Task: estimate the DFT-r2SCAN result for Li2CdZn2SnS6 (space group P-4).
Answer: calculated bandgap 2.3 eV

Task: estimate the an optimally tuned hybrid with spin-orbit coupling result for Ag2 Li1 S4 Sb1 (space group I-4).
Answer: calculated bandgap 2.2 eV

Task: estimate the optB86b-vdW result for Ga3Te2S (space group C2/m).
Answer: calculated bandgap 0.5 eV

Task: estimate the DFT-r2SCAN result for Hf1 Mo7 (space group C2/m).
Answer: calculated bandgap 0.0 eV

Task: estimate the DFT-HSE06 result for B12 O25 Zn8 (space group P-43m).
Answer: calculated bandgap 5.0 eV

Q: What does DFT-HSE06 give for Hf3 N4 (space group C2/m)?
A: The calculated bandgap is 1.9 eV.
As measured, Hf3 N4 (I-43d) has a band gap of 1.8 eV (at an unstated temperature, by x-ray absorption and emission).

Q: What does DFT-r2SCAN give for Ba1 Rh2 Th1 (space group P-6m2)?
A: The calculated bandgap is 0.0 eV.

Task: estimate the DFT-r2SCAN result for C3 Si1 Sr1 (space group P6/mmm).
Answer: calculated bandgap 0.0 eV

Task: estimate the r²SCANh result for Ag1 Cu15 Pb1 S32 Sn8 Zn7 (space group P1).
Answer: calculated bandgap 1.1 eV

Q: What does DFT-HSE06 give for Ag1 Al1 As2 Ca3 Se2 (space group P2_1/c)?
A: The calculated bandgap is 1.8 eV.

Task: estimate the DFT-HSE06 result for Ba1 In1 La1 O6 Si1 (space group F-43m).
Answer: calculated bandgap 4.5 eV

Q: What does r²SCAN+rVV10 give for Cl1 Ga1 Hg1 S2 (space group P2_1)?
A: The calculated bandgap is 1.6 eV.

Q: What does r²SCAN+rVV10 give for Ba1 Lu2 S4 (space group Pnma)?
A: The calculated bandgap is 2.0 eV.

Q: What does DFT-HSE06 give for CsRbNaTlF6 (space group F-43m)?
A: The calculated bandgap is 5.7 eV.

Q: What does DFT-HSE06 give for Cs3 Ga7 Sb4 Si6 (space group F-43m)?
A: The calculated bandgap is 0.8 eV.

Q: What does DFT-HSE06 give for Ca1 K3 Mn4 O16 Sr1 Y3 (space group Cm)?
A: The calculated bandgap is 1.6 eV.

Task: estimate the DD-r²SCANH with spin-orbit coupling result for Cs2 Ga1 S2 Se3 Ta1 (space group C2).
Answer: calculated bandgap 1.8 eV

Q: What does r²SCAN+U give for LiNbO3-type ZnTiO3 (space group R3c)?
A: The calculated bandgap is 3.3 eV.
As measured, ZnTiO3 (R-3) has a band gap of 3.1 eV.

Task: estimate the DFT-HSE06 result for B1 Be6 Cl3 F12 (space group R3m).
Answer: calculated bandgap 6.5 eV

Task: estimate the PBE0 result for Ba1 O9 Si4 (space group C2/m).
Answer: calculated bandgap 7.4 eV

Q: What does r²SCAN+rVV10 give for Ge1 O6 S1 Se1 (space group P2_13)?
A: The calculated bandgap is 3.7 eV.

Task: estimate the DFT-HSE06 result for Na2Li2Cu6Mg2As4S13 (space group I222).
Answer: calculated bandgap 2.4 eV

Task: estimate the r²SCAN+rVV10 result for Ge2 O7 Rb2 Si1 (space group P2_1).
Answer: calculated bandgap 3.7 eV

Q: What does DFT-HSE06 give for Ca8(OH)14Te·H2O (space group P1)?
A: The calculated bandgap is 4.0 eV.